DFT results

crystal, symmetry, system, expt., method, remark, result
trigonal Hf₂S₂Se₄Ti, P3m1, at p = 0.5 GPa, -, HSE06, -, theoretical lowest direct bandgap 0.733 eV
luzonite (AsCu₃S₄), -, at p = 4.5 GPa, -, PBEsol, -, D(E) averaged from about 0.2 eV below to about 0.2 eV above EF 0.112 states/eV per atom
orthorhombic Ni₃O₅Sr₂, Immm, -, -, MACE-MPA-0 (machine-learned potential), -, volume per atom 12.9 Å3/atom
monoclinic Br₈HfSn₂, C2/m, -, -, HSE06, -, theoretical lowest direct bandgap 3.167 eV
monoclinic Fe₂Mn, C2/m, "ε_[010] = +1.5%, uniaxial", -, HSE06, -, theoretical energy band gap 0.00 eV
FeNi8Au2, C2/m, -, -, PBEsol, -, theoretical density 11.85 g/cm³; average nearest-neighbor distance 2.441 angstrom; a 13.05 angstrom; unit-cell parameter b 3.594 angstrom; lattice parameter c 5.719 angstrom; interaxial angle β in the conventional cell 106.0 degrees
Hf2PtS6, R-3, -, -, rev-vdW-DF2, -, volume per atom 21.1 Å3/atom
orthorhombic Au₃In₂, Fddd, -, -, PET-MAD-S 1.6 (machine-learned potential), -, relative total energy (P3̄m1 phase taken as zero) 72.00 meV atom⁻¹
trigonal CsF₆GaHg, P312, -, -, PET-OMat-S+D3(BJ) (machine-learned potential), -, volume per atom 20.2 Å3/atom
orthorhombic Ag₃CrTe₄, Ima2, -, -, r2SCAN, -, volume per atom 28.1 Å3/atom
SnGe2SiTe8, P-4, -, -, MACE-MPA-0 (machine-learned potential), -, volume per atom 36.2 Å3/atom
FePb, P6/mmm, spins parallel, -, optPBE-vdW, -, net spin moment 1.18 Bohr magnetons per atom
tetragonal ordered TiFeRhAl₀.₅Ga₀.₅, P4̄m2, -, -, r2SCAN, -, volume per atom 13.0 Å3/atom
In4GaSb2As3, Cm, +0.5% biaxial strain in the (100) plane, -, r2SCAN, -, ΔE vs. the undeformed cell 0.472 meV atom⁻¹; average in-plane stress (tensile positive) 0.529 GPa
D019 SnV₃, -, -1% (0001) biaxial strain, unstrained SnV3 (P63/mmc): volume = 15.99 Å³/atom (diffraction), r2SCAN, -, volume per atom 15.2 Å3/atom
monoclinic C₅H₄Cl₂OS₂, C2/c, -, -, r²SCAN+D3(BJ), -, hole effective mass mh* harmonically averaged over directions 1.514 m_e; Voigt–Reuss–Hill shear modulus 7.11 GPa; Hill Young's modulus EH 17.76 GPa; isotropic Poisson ratio (VRH) 0.249
rhombohedral F₆HgNi, R3̄, -, -, WC, doubtful, electron band mass 2.33 m_e
orthorhombic CaPb₂Te₃, Immm, -, -, HSE06, -, a 4.582 angstrom; unit-cell parameter b 6.475 angstrom; lattice parameter c 13.78 angstrom; theoretical density 6.802 g/cm³; average nearest-neighbor distance 3.223 angstrom
CuBiO2, P21/m, -, -, PET-OMAD-S (machine-learned potential), -, volume per atom 15.9 Å3/atom
Cd2SnS2Te, P-3m1, -, -, TASK, -, theoretical energy band gap 0.24 eV
rhombohedral AlLaO₆P₂, R3̄m, -, -, r2SCAN, doubtful, electron band mass 8.73 m_e
orthorhombic Fe₁₄MnSi, Cmmm, "ε_[100] = +1.5%, uniaxial", -, PBEsol, -, net spin moment 1.83 Bohr magnetons per atom
monoclinic BaBr₂O₆, C2/c, -, volume = 17.99 Å³/atom (diffraction), PBEsol, -, volume per atom 17.8 Å3/atom
tetragonal Ag₄Cu₅, I4/mmm, -, -, MACE-MPA-0 (machine-learned potential), -, bulk elastic modulus 99 GPa
tetragonal Au₂BeGeO₄, I4̄, -, -, r2SCAN, -, theoretical energy band gap 0.00 eV
tetragonal Ga₂SeSi, I4̄2d, -, -, MACE-MPA-0+D3(BJ) (machine-learned potential), -, elastic stiffness c44 28.25 GPa; isotropic Poisson ratio (VRH) 0.328; isotropic aggregate VP 4.583 km s⁻¹; vt (polycrystal) 2.320 km s⁻¹; ΘD (elastic) 273.3 K
cubic NbNi₂, Fd3̄m, -0.8% (001) biaxial strain, -, r2SCAN, -, theoretical density 9.229 g/cm³; average nearest-neighbor distance 2.498 angstrom; minimum distance from Ni to its nearest neighbors 2.361 angstrom; longest Ni bond length in the first coordination shell 2.381 angstrom; lattice strain Δd/d0 of the (001) planes 0.892 %
trigonal ordered MgS₀.₁₂₅Se₀.₈₇₅, P3m1, "under biaxial strain of -4.5% in the (0001) plane, other dimensions fixed", -, PET-OMat-S (machine-learned potential), -, ΔE vs. the undeformed cell 39.07 meV atom⁻¹; average in-plane stress (tensile positive) -5.726 GPa
cubic AuSbSn, P4̄3m, -, -, r²SCAN+D3(BJ), doubtful, D(E) averaged from about 0.4 eV below to about 0.4 eV above EF 0.326 states/eV per atom
monoclinic Ge₄NiPd₂Pt, Pm, "ε_[001] = +3%, uniaxial", -, r2SCAN, -, volume per atom 15.7 Å3/atom
rhombohedral C₅MoSi₃W, R3m, -, -, vdW-DF2, -, D(E) averaged from about 0.2 eV below to about 0.2 eV above EF 0.319 states/eV per atom
orthorhombic Au₂In₃Sb₂, Fmm2, at p = 2 GPa, -, PET-OMat-S (machine-learned potential), -, volume per atom 23.4 Å3/atom